At the DFT-PBEsol level, 2H-GaP shows a second-order elastic constant C33 of 189.3 GPa, a second-order elastic constant C44 of 42.46 GPa, a Hill-averaged Poisson ratio of 0.245, a theoretical Vickers hardness (H_v, empirical model) of 7.900 GPa, a polycrystalline P-wave velocity of 6.098 km/s and a transverse wave speed c_T in a polycrystalline solid of 3.544 km/s. Measurements on GaP (F-43m) find a Knoop hardness of 9.5 GPa, a longitudinal speed of sound of 6.33 km/s and a transverse speed of sound of 3.75 km/s. Measurements on GaP (zincblende, F-43m) find a Poisson's ratio of 0.307.
At the rVV10 level, Ge₂SbScTe₅ (P3m1, No. 156) shows a second-order elastic constant C33 of 66.03 GPa, a second-order elastic constant C44 of 25.90 GPa and a m_h* (harmonic average over directions) of 0.142 mₑ.
At the rVV10 level, CdFPPb (P4/nmm, No. 129) (fixed CaCdPF cell) shows a second-order elastic constant C33 of 97.02 GPa, a second-order elastic constant C44 of 35.30 GPa, a Hill-averaged Poisson ratio of 0.340, a polycrystalline P-wave velocity of 3.992 km/s, a transverse wave speed c_T in a polycrystalline solid of 1.964 km/s and a θ_D from elastic constants of 246.8 K.
At the DFT-PBE level, Sr2TiPbO6 (P4/mmm) shows a second-order elastic constant C33 of 251.1 GPa and a second-order elastic constant C44 of 65.09 GPa.
According to DFT-PBE, TiWAl6 (P4/mmm) has a second-order elastic constant C33 of 262.2 GPa, a second-order elastic constant C44 of 99.47 GPa, a Hill-averaged Poisson ratio of 0.203, a polycrystalline P-wave velocity of 6.862 km/s, a transverse wave speed c_T in a polycrystalline solid of 4.189 km/s and a θ_D from elastic constants of 553.1 K.
According to DFT-PBE, AlInN₃Y (P3m1, No. 156) has a second-order elastic constant C33 of 361.9 GPa, a second-order elastic constant C44 of 79.08 GPa and a m_h* (harmonic average over directions) of 0.722 mₑ.
At the DFT-r2SCAN level, Na2Se (P63/mmc) (on the lattice of Na2S) shows a second-order elastic constant C33 of 50.02 GPa and a second-order elastic constant C44 of 23.49 GPa.
At the DFT-PBEsol level, BrCa₂Cl₃ (P6̄m2, No. 187) shows a second-order elastic constant C33 of 116.1 GPa and a second-order elastic constant C44 of 3.93 GPa.
At the DFT-PBE level, 2H-SiC (P63mc) (started as wurtzite) shows a second-order elastic constant C33 of 531.7 GPa, a second-order elastic constant C44 of 149.8 GPa and a relative energy vs. the P63mc polymorph of 3.66 meV/atom.
At the DFT-PBE level, Al₂As₃In (P3m1, No. 156) shows a second-order elastic constant C33 of 121.3 GPa, a second-order elastic constant C44 of 29.97 GPa, a Hill-averaged Poisson ratio of 0.262, a theoretical Vickers hardness (H_v, empirical model) of 5.150 GPa, a polycrystalline P-wave velocity of 4.971 km/s and a transverse wave speed c_T in a polycrystalline solid of 2.822 km/s.
At the DFT-PBEsol level, Ba2TiO4 (I4/mmm) (on the lattice of Ba2HfO4) shows a second-order elastic constant C33 of 97.12 GPa and a second-order elastic constant C44 of 43.85 GPa.
At the DFT-PBEsol level, HfSiC2 (P3m1) shows a second-order elastic constant C33 of 346.7 GPa, a second-order elastic constant C44 of 2.91 GPa and a m_h* (harmonic average over directions) of 0.808 mₑ.
According to DFT-PBE, AlNTi₂ MAX phase has a second-order elastic constant C33 of 289.7 GPa and a second-order elastic constant C44 of 127.8 GPa.
At the DFT-PBEsol level, AlAs₃Ga₂ (I4̄m2, No. 119) shows a second-order elastic constant C33 of 108.5 GPa and a second-order elastic constant C44 of 53.47 GPa.
At the DFT-PBEsol level, hexagonal La₂O₃ shows a second-order elastic constant C33 of 133.2 GPa and a second-order elastic constant C44 of 64.23 GPa.
According to DFT-PBE, α-quartz SiO2 (P3121) has a second-order elastic constant C33 of 89.29 GPa, a second-order elastic constant C44 of 52.09 GPa, a polycrystalline P-wave velocity of 5.910 km/s, a transverse wave speed c_T in a polycrystalline solid of 4.100 km/s and a θ_D from elastic constants of 559.1 K. Measurements on it find a C33 of 107.2 GPa (alpha quartz, single crystal), a C44 of 57.9 GPa (α-quartz, 298 K, constant electric field), a longitudinal speed of sound of 6.05 km/s (quartz, isotropic average), a transverse speed of sound of 3850 m/s (quartz, single crystal, 0° Y-cut thickness shear, constant field) and a Debye temperature of 572 K (alpha-quartz, single crystal, 298 K, from elastic constants).
At the DFT-PBE level, LaAuTi2O6 (P4/mmm) shows a second-order elastic constant C33 of 282.6 GPa and a second-order elastic constant C44 of 40.35 GPa.
At the optB88-vdW level, BiSbSeTe₂ (R3m, No. 160) shows a second-order elastic constant C33 of 33.00 GPa and a second-order elastic constant C44 of 18.55 GPa.
At the DFT-PBEsol level, wurtzite CdSe (P6₃mc, No. 186) shows a second-order elastic constant C33 of 83.80 GPa and a second-order elastic constant C44 of 13.04 GPa. When it is measured, the C33 is 81.7 GPa (hexagonal, 298 K, ultrasound) and the C44 is 13 GPa (hexagonal, 298 K, ultrasound).
According to DFT-PBE, β-Si3N4 (P63/m) has a second-order elastic constant C33 of 520.4 GPa, a second-order elastic constant C44 of 99.67 GPa, a Hill-averaged Poisson ratio of 0.281, a theoretical Vickers hardness (H_v, empirical model) of 18.09 GPa, a polycrystalline P-wave velocity of 11.21 km/s and a transverse wave speed c_T in a polycrystalline solid of 6.187 km/s. As measured, it has a C33 of 600 GPa (β, single crystal, single-crystal grains in sintered ceramic), a C44 of 117 GPa (β, gas-pressure sintered polycrystal, single-crystal constants derived from X-ray elastic constants via Kröner model, X-ray diffraction), a Poisson's ratio of 0.27 (ceramic, hot-pressed, 99-100% dense), a Vickers hardness of 1600 kgf/mm² (298 K, hot-pressed, commercial ceramic, second analysis) and a longitudinal speed of sound of 10600 m/s (β, ceramic, sintered, acicular grains in fine-grained matrix). As measured, Si3N4 (phase not stated) has a transverse speed of sound of 6.25 km/s (approximate).
At the DFT-PBEsol level, AlAgCu2 (P-3m1) shows a second-order elastic constant C33 of 235.9 GPa, a second-order elastic constant C44 of 46.07 GPa, a mean ρ_0 × λ over crystal directions of 9.497 10⁻¹⁶ Ω m², a ρλ perpendicular to the c-axis of 8.696 10⁻¹⁶ Ω m², a ρ × λ parallel to the c axis of 11.64 10⁻¹⁶ Ω m² and a Hill-averaged Poisson ratio of 0.346.
According to DFT-PBEsol, BiS₂Tl (P6₃/mmc, No. 194) (fixed TlInS₂ cell) has a second-order elastic constant C33 of 110.5 GPa, a second-order elastic constant C44 of 43.41 GPa, a Hill-averaged Poisson ratio of 0.341, a polycrystalline P-wave velocity of 3.519 km/s, a transverse wave speed c_T in a polycrystalline solid of 1.728 km/s and a θ_D from elastic constants of 202.2 K.